Computed values

Crystal; Symmetry; System; Theory; Remark; Result; observed
PbSn4S5; I4/mmm; -; vdW-DF; without LO-TO splitting; top optical phonon 216 cm⁻¹; -
CHf2N; R-3m; -1% biaxial strain parallel to (0001); PET-MAD-S 1.6 (machine-learned potential); -; volume 11.9 Å³ per atom; -
Co2NiP2Rh; P-62m; -1% uniaxial strain parallel to [0001]; DFT (PBE); -; "lattice constant a 6.046 Å; lattice constant c 6.615 Å; density 8.120 g/cm³; mean distance to the nearest neighbour 2.278 Å; shortest distance from Rh to its first shell of neighbours 2.231 Å; longest distance from Rh to its first shell of neighbours 2.379 Å"; -
chalcopyrite AlCuS2; -; -; DFT (PBE); -; volume 18.9 Å³ per atom; volume 18.57 Å³/atom (diffraction)
BePb2SrTi; P4/nmm; -0.75% biaxial strain parallel to (001); DFT (PBE); -; "density 7.573 g/cm³; mean distance to the nearest neighbour 2.848 Å; longest distance from Pb to its first shell of neighbours 2.736 Å"; -
ordered Sn0.5Si0.5O2; P2; at 4.5 GPa; HSE06@PBE; -; theoretical smallest direct gap 4.016 eV; -
KO12P3Sn4; R3c; -; DFT (PBE); -; hole mass (harmonic mean over directions) 2.219 m_e; -
ordered ZnTe0.5Se0.5; P-4m2; -; Stillinger-Weber (force field); -; volume 25.6 Å³ per atom; -
Li2TiF6; P42/mnm; -4.5% biaxial strain in the (001) plane, other dimensions held; PET-MAD-S 1.6 (machine-learned potential); without LO-TO splitting; top optical phonon 728 cm⁻¹; -
CrMoO6; P4/mmm; -; DFT (PBEsol); -; "density 4.008 g/cm³; mean distance to the nearest neighbour 1.828 Å; lattice constant a 3.707 Å; lattice constant c 7.354 Å; mean distance from the Cr site to its 6 nearest neighbours 1.830 Å"; -
chalcopyrite As2CdSi; I-42d; -; DFT (PBEsol); -; "density 5.072 g/cm³; mean distance to the nearest neighbour 2.434 Å; lattice constant a 5.884 Å; lattice constant c 10.98 Å; mean distance from the Cd site to its 4 nearest neighbours 2.628 Å"; density 5.117 g/cm³ (chalcopyrite, X-ray), a = 5.884, c = 10.882 Å (chalcopyrite, 298 K)
BrIn2P; R3m; -; DFT-LDA; without LO-TO splitting; top optical phonon 341 cm⁻¹; -